First-principles data

1. monoclinic NbWMo2Se8 [Cm], neutral tungsten-on-molybdenum antisite (W_Mo) (site 2 of 2), 24-atom cell, from the pure elements: SOGGA (remark: doubtful: it includes the strain energy of another functional's geometry) formation enthalpy 0.4 eV
2. tetragonal BeAg2SnSe4 [I-4]: GGA-PBEsol formation energy -0.3 eV atom⁻¹
3. delafossite PtCoO2: r²SCAN cell length a 2.821 Å, lattice constant c 17.80 Å; vs measured: a = 2.82, c = 17.8 Å (delafossite)
4. orthorhombic NiPS(010) surface [Pca21], 11.0 Å film: r2SCAN+rVV10 surface formation energy 0.5 J/m²
5. tetragonal CrRh2Sn [I4/mmm]: GGA-PBEsol cell length a 4.031 Å, lattice constant c 7.246 Å; vs measured: a = 4.09, c = 7.16 Å
6. CdHg2ZnS4 [I-42m]: HSE06 cell length a 5.793 Å, lattice constant c 11.53 Å, mass per unit volume 6.070 g cm⁻³, ⟨dNN⟩ 2.435 Å, shortest nearest-neighbor distance 2.363 Å
7. trigonal SrYZn2Ga2 [P-3m1]: mBEEF computed energy gap 0.0 eV
8. Ca2Ag, thin film exposing the (10-10) face, about 7 Å thick, with La for the outermost Ca: HSEsol E_vac − EF 2.8 eV